Computed values

crystal  space group  system  lab value  functional  result
ThRu₃B₂  P6/mmm  -  volume 13.54 Å³/atom (diffraction)  r²SCAN  volume 13.5 A^3/atom
gold(III) phosphate  C2/c  -  -  HSE06  theoretical Eg 3.56 eV
alpha-BaZn₂As₂  Pnma  -  volume 23.19 Å³/atom (diffraction)  r²SCAN  volume 23.2 A^3/atom
Sc₃TiN₄  Cmmm  -  -  r²SCAN  volumetric mass density 4.59 g/cc; signed distance to the hull of all other phases (positive above) 3 meV/atom; atomization energy per atom 6.61 eV/atom; density of states at the Fermi energy 0.17 per eV per atom
BaIn₂P₂  P2₁/m  -  -  G₀W₀@r2SCAN  hole complexity factor (G0W0) 1.6; single-shot GW effective mass of holes in the lightest direction 0.46 m0; G0W0 hole effective mass along the heaviest direction 1.27 m0; assured hole complexity factor (G0W0) 1.6; assured hole density-of-states effective mass (G0W0) 0.93 m0
CuAuSiO₃  Cc  spin-paired calculation  -  r²SCAN  volume 13.4 A^3/atom
Ni₈AlSi₂  R3̄c  -  -  r²SCAN  volume 10.8 A^3/atom
(211)-oriented Cu₂CdO₄ surface  I4₁/a  -  -  r2SCAN+U+rVV10  work function Φ 6.24 eV